lutetium chromium boride (LuCrB4) (space group Cmmm), NSP calculation / r2SCAN meta-GGA / theoretical density: 8.04 g/cm³ / E_coh per atom: 6.12 eV atom⁻¹ / DOS(EF): 0.059 per eV per atom
VRu (space group Pmma) / r2SCAN meta-GGA / volume: 13.4 Å3/atom [observed: VRu (Pm-3m): volume = 13.50 Å³/atom (diffraction)]
Ba2YRuO6 (space group Fm-3m) / r2SCAN+rVV10 / maximum spin polarization of the current over all directions: 0.0 % / max. AM spin splitting: 0.00 eV / mean altermagnetic band splitting: 0.000 eV
CoO2 (space group P-3m1) / DFT (PBE) / theoretical density: 4.19 g/cm³ / decomposition energy ΔEd (compound minus competing phases): 64 meV per atom / E_coh per atom: 4.62 eV atom⁻¹ / DOS(EF): 0.64 per eV per atom